Computed values

At the DFT (PBEsol) level, neutral antisite boron on the nickel sublattice (12-fold site) in B6 Fe3 Ni20 in Fm-3m (29-atom cell) shows a N(E) within ~0.4 eV of EF of 0.743 states/eV per atom, a spin polarisation near the Fermi level of -23.12 %, a net spin magnetization integrated over the cell of 12.34 μ_B and a maximum local spin moment of 3.111 μ_B.

At the DFT (PBEsol) level, Cs2Al2P2S in C2/m shows a bulk modulus B0 of 31 GPa.

At the DFT (PBEsol) level, the (001) surface plane of Au3 La1 Sr1 in Cmcm (6.9 Å film) shows a N(E) within ~0.2 eV of EF of 0.776 states/eV per atom.

At the rev-vdW-DF2 level, Mg1 O6 Si2 Sn1 in R3 shows an average volume per atom of 13.2 Å^3/atom.

At the MACE-MPA-0+D3(BJ) (machine-learned potential) level, neutral antisite nitrogen on the phosphorus sublattice in Al5 N1 P4 in I-4 (30-atom cell, from the pure elements) shows a defect formation energy of -0.72 eV.

According to AM05, NiAs-type titanium monoselenide has a N(E) within ~0.4 eV of EF of 0.703 states/eV per atom.

According to DFT (PBEsol), the (101) surface plane of Ag2 Gd1 in I4/mmm (13.7 Å film) has a surface formation energy of 1.34 J m⁻².

At the DFT (PBEsol) level, a thin film exposing the (11-20) face of Cu1 Nb1 Pt1 (about 9 Å thick, with Mn for the outermost Cu) shows an electron work function of 4.66 eV.

At the hybrid DFT (HSE06) level, the (100) surface of LaTiO3 in C2/m (13.1 Å film) (remark: doubtful: it includes the strain energy of another functional's geometry) shows a surface formation energy of 0.52 J m⁻².

At the SevenNet-l3i5 (machine-learned potential) level, Ni1 Zr1 in I4/mmm shows a formation energy per atom of -0.37 eV atom⁻¹. Experiment gives Ni1 Zr1 (Cmcm) a formation enthalpy of -97.1 kJ/mol, or -0.503 eV/atom (powder, calorimetry).

At the PET-OMAD-S (machine-learned potential) level, Mg1 Pt8 in I4/mmm shows a bulk modulus B0 of 241 GPa.

At the DFT (r2SCAN) level, a sulfur dopant on a silicon site in cubic magnesium silicide (1 in 16) shows an a-axis length of 6.333 Å, a mean distance between the dopant and its 8 nearest neighbours of 2.834 Å and a per-atom volume change ΔV/V0 of -0.224 %.